{"compound": "Zn2Rh2Y", "space_group": "P4/mbm", "method": "MACE-MPA-0 (machine-learned potential)", "GH [GPa]": 42.17, "E_VRH [GPa]": 113.9, "second-order elastic constant C11 [GPa]": 170.6, "second-order elastic constant C12 [GPa]": 119.3, "second-order elastic constant C13 [GPa]": 91.10, "second-order elastic constant C33 [GPa]": 203.0}
{"compound": "Co2RbSe2 (101)", "space_group": "I4/mmm", "system": "film thickness 3.7 Å", "method": "HISS", "maximum spin magnetic moment on a single atom [μB]": 2.092}
{"compound": "TiHf4N5 (110)", "space_group": "I4/m", "system": "film thickness 10.0 Å", "method": "r2SCAN", "average nearest-neighbour interatomic distance [Å]": 2.145, "film thickness measured between the outermost atomic centers [Å]": 8.935, "shortest nearest-neighbor distance [Å]": 2.080}
{"compound": "BeGeN2", "space_group": "Pna21", "system": "(010) surface, 14.8 Å film", "method": "HSE06", "theoretical band gap [eV]": 4.0, "experiment": "bulk BeGeN2 (Pmc21): band gap = 4.9 eV (powder, diffuse reflectance)"}
{"compound": "NaBC", "space_group": "P-6m2", "system": "germanium-on-boron substitution, 1 out of 12", "method": "HSE06", "remark": "doubtful: it includes the strain energy of another functional's geometry", "ΔE_sub [eV]": 3.0}
{"compound": "Bi2Sb3GaTe9", "space_group": "Cm", "system": "2D sheet, layer number N = 1", "method": "rVV10", "energy of cleavage [J m⁻²]": 0.4}
{"compound": "Au4Ca3", "space_group": "R-3", "system": "zinc-on-gold substitution (site 1 of 3), 1 out of 16", "method": "r²SCAN+SOC", "remark": "doubtful: it includes the strain energy of another functional's geometry", "ΔE_sub [eV]": 1.1}
{"compound": "Cu2V", "space_group": "P6/mmm", "method": "OFR2", "density of states within about 0.2 eV of the Fermi energy [states/eV per atom]": 0.388, "Fermi-surface average of vF [10⁵ m/s]": 3.776}
{"compound": "NbTa2HfN4", "space_group": "P3m1", "method": "PET-OMat-S (machine-learned potential)", "volume per atom [Å³ per atom]": 11}
{"compound": "InPd7Ge2", "space_group": "I4/mmm", "method": "PET-OMAD-S (machine-learned potential)", "ΔHf [eV atom⁻¹]": -0.5}
{"compound": "Al7Ag2Y2Sr", "space_group": "C2/m", "system": "neutral strontium self-interstitial, 36 atoms per supercell", "method": "HSE06", "density of states within about 0.4 eV of the Fermi energy [states/eV per atom]": 0.280}
{"compound": "MnCoPtNi6", "space_group": "Cm", "method": "LDA", "density of states within about 0.4 eV of the Fermi energy [states/eV per atom]": 1.476, "spin polarisation near the Fermi level [%]": -26.69, "maximum spin magnetic moment on a single atom [μB]": 2.937}
{"compound": "Al2Ga2Mn3 (100)", "space_group": "C2/m", "system": "film thickness 8.1 Å", "method": "N12", "magnetic moment per atom [μB/atom]": 1.1}
{"compound": "Pd2Co3Fe (11-20)", "space_group": "P3m1", "system": "film thickness 5.2 Å", "method": "HSE06", "remark": "doubtful", "work function φ [eV]": 4.2}
{"compound": "La3PAs2 (001)", "space_group": "Immm", "system": "film thickness 6.4 Å", "method": "LDA", "density of states within about 0.2 eV of the Fermi energy [states/eV per atom]": 0.598}
{"compound": "BiNiLa (110)", "space_group": "F-43m", "system": "film thickness 7.0 Å", "method": "PET-OMat-S (machine-learned potential)", "E_surf [J m⁻²]": 0.8}